formula; space group; system; method; remark; magnetization M [Bohr magnetons per atom]; experiment
(1 1 1) VPt3 surface; #221; 6.7 Å film; BLYP; -; 0.27; -
MnFeGe2; P21; (100) surface, 4.6 Å film; DFT-LDA; -; 1.22; -
1T-CrTe2; #164; -; HSE06 hybrid DFT; -; 0.88; saturation moment per atom = 0.5667 μB
bcc Fe; Im-3m; -; DFT (PBE); -; 2.10; saturation moment per atom = 2.22 μB (magnetization)
(0 0 1) Ni surface; -; 5.2 Å film; revPBE; -; 0.72; -
Na4Li2MnCl8; #139; -; DFT (PBE); -; 0.33; -
GeCr2SiTe6; #146; atomically thin sheet, 1 layer; DFT-LDA; -; 0.60; -
Co2B; I4/mcm; -; DFT (PBE); -; 0.71; saturation moment per atom = 0.5222 μB (single crystal, easy-axis spontaneous magnetization from Arrott-Belov plots)
(1 0 0) Co3Pd surface; #44; 3.9 Å film; DFT (PBEsol); -; 1.54; -
L10 NiFe; P4/mmm; (110) surface, 7.0 Å film; RPBE; -; 1.69; -
(1 1 0) FeCo2Ni surface; #123; 6.9 Å film; vdW-DF-cx; -; 1.70; -
L12 Ni3Fe; Pm-3m; (111) surface, 4.0 Å film; DFT-LDA; -; 1.15; -
La3VO6; #189; -; LDA+U; -; 0.20; -
Co3Au; #221; -; DFT (PBE); -; 1.33; -
(1 0 0) perovskite CaMnO3 surface; #62; 10.7 Å film; DFT (PBE); not the ground state; 0.60; -
(1 0 0) WTiO4 surface; #44; 4.0 Å film; DFT (PBE); -; 0.31; -
Mn2P2Se5S; -; sheet; DFT (PBEsol); not the ground state; 0.91; -
Fe3Ge2; P-6m2; -; DFT-LDA; -; 1.14; Fe1.5Ge (alloy, Ni2In type, P63/mmc): saturation moment per atom = 0.84 μB
CoSO; #156; -; PBE+U; -; 0.34; -
rock-salt MnO; Fm-3m; -; vdW-DF-C09; not the ground state; 2.25; -
LaFeGe3; I4mm; (100) surface, 6.5 Å film; DFT (PBEsol); -; 0.31; -
(11-20) CsCrS2 surface; #166; 7.3 Å film; r2SCAN meta-GGA; -; 0.75; -
Fe3NiSb3As5; #6; -; DFT (PBE); -; 0.08; -
(1 1 1) L12 MnNi3 surface; #221; 8.2 Å film; DFT (PBE); -; 1.33; -
fcc Co; -; -; DFT-LDA; -; 1.55; saturation moment per atom = 1.7 μB (close-packed cubic)
VTeSe; #156; atomically thin sheet, 1 layer; DFT-LDA; -; 0.22; -
CrBr2; #12; -; PBE+D3(BJ); not the ground state; 1.33; -
HfVSe4; #10; atomically thin sheet, 2 layers; DFT (PBEsol); -; 0.18; -
(1 0 0) FeNi4 surface; #12; 10.8 Å film; DFT (PBE); -; 1.06; -
(11-20) CrHf2CN2 surface; #156; 7.9 Å film; DFT (PBEsol); -; 0.21; -
(1 1 0) IrCo2Ag surface; #47; 6.4 Å film; DFT (PBEsol); -; 1.10; -
MnBi2Te4; #166; atomically thin sheet, 2 layers; rev-vdW-DF2; -; 0.71; -